SSe7Ti4 (Cm)
functional: r2SCAN meta-GGA
remark: doubtful: it includes the strain energy of another functional's geometry
E_form: -1.3 eV/atom

chalcopyrite BCuS2, uniaxial [001] strain of +1.5%
functional: HSE06 hybrid DFT
theoretical direct gap Eg,dir: 2.890 eV
lab value: unstrained BCuS2 (I-42d): band gap = 3.61 eV (powder, UV-Vis diffuse reflectance)

Ca2ZrO4 (Pbam)
functional: r2SCAN+D3(BJ)-ATM
E_form: -3.5 eV/atom

Au4Bi3In2Sb2Sn (I-42m)
functional: r2SCAN meta-GGA
E_form: 0.0 eV/atom

MgN2Sc4Ti2Zn (I4/mmm)
functional: r2SCAN meta-GGA
a: 6.251 Å
unit cell dimension c: 8.360 Å
crystallographic density Dx: 3.998 g/cc
mean nearest-neighbour distance: 2.328 Å

Cd2PbRb2Se4 (C2/m), uniaxial [010] strain of +1%
functional: PET-OMat-S+D3(BJ) (machine-learned potential)
strain energy: 0.395 meV per atom
applied uniaxial stress (σ > 0 for tension): 0.411 GPa

CGe4Si (P3m1), pressurized to 6 GPa
functional: HSE06 hybrid DFT
density of states within about 0.2 eV of the Fermi energy: 0.051 states/eV per atom

fcc Au, +3% [001] uniaxial strain, lateral dimensions fixed
functional: r2SCAN meta-GGA
room-temperature resistivity: 4 μΩ·cm
lab value: unstrained Au (fcc, Fm-3m): resistivity = 2.2 μΩ cm (300 K)

Co3Ni2Pd (P-6m2)
functional: LDA+SOC
theoretical E_gap: 0.0 eV

Ti2VC2N (C2/m)
functional: r2SCAN meta-GGA
remark: doubtful: the cell and its end members may not have kept one structure
mixing energy relative to Ti3C2N and V3C2N in the Immm structure: 13.45 meV per atom

FeNaO6Pb2 (R3)
functional: MACE-MPA-0 (machine-learned potential)
remark: without LO-TO splitting
highest Γ-point phonon frequency: 562 1/cm

Ga2PdPtTi2 (P-6m2)
functional: PBEsol+DMFT
largest screened d-shell local moment in the paramagnetic phase: 0.226 μ_B
largest instantaneous d-shell moment m_inst: 1.620 μ_B
mass enhancement m*/m: 1.211

CGaW2 (R3m), +1.2% equibiaxial strain in (0001)
functional: rSCAN
theoretical E_gap: 0.0 eV

BaSr3Ag4Se6 (Cm)
functional: r2SCAN meta-GGA
mean atomic volume: 27 Å³ per atom

AgGeS2Se (C2/m), +1.5% equibiaxial strain in (001)
functional: rVV10
mean atomic volume: 24 Å³ per atom

Al2IrPt (Pmmm)
functional: r2SCAN meta-GGA
E_form: -1.0 eV/atom

GaLi2Mg2O6Tl (C2)
functional: MACE-MPA-0 (machine-learned potential)
bulk elastic modulus: 113 GPa

B4LuY3 (Cm), +1.6% equibiaxial strain in (001)
functional: HSE06 hybrid DFT
remark: without LO-TO splitting
highest Γ-point phonon frequency: 865 1/cm

AgCdLaP2 (P3m1)
functional: HSE06 hybrid DFT
a: 4.307 Å
unit cell dimension c: 6.999 Å
crystallographic density Dx: 6.219 g/cc
mean nearest-neighbour distance: 2.703 Å

Al3Nb2TaTi3W3 (Imm2), -1% equibiaxial strain in (001)
functional: PET-OMat-S+D3(BJ) (machine-learned potential)
strain energy: 1.340 meV per atom
average of the two in-plane principal stresses (tension taken as positive): -1.298 GPa

cubic CaSiO3 perovskite (Pm-3m), +4.5% biaxial strain in the (110) plane
functional: B1WC
theoretical E_gap: 4.5 eV

PbSeSnTe (P2_1/m), shear strain of +1.2% between the [100] and [010] directions
functional: MS2
theoretical E_gap: 0.2 eV

HfTaIn4 (P4/mmm), +1% biaxial strain in the (001) plane
functional: HSE06 hybrid DFT
mean atomic volume: 23 Å³ per atom

Al3Ru4Si (Pmmm)
functional: HSE06 hybrid DFT
theoretical E_gap: 0.0 eV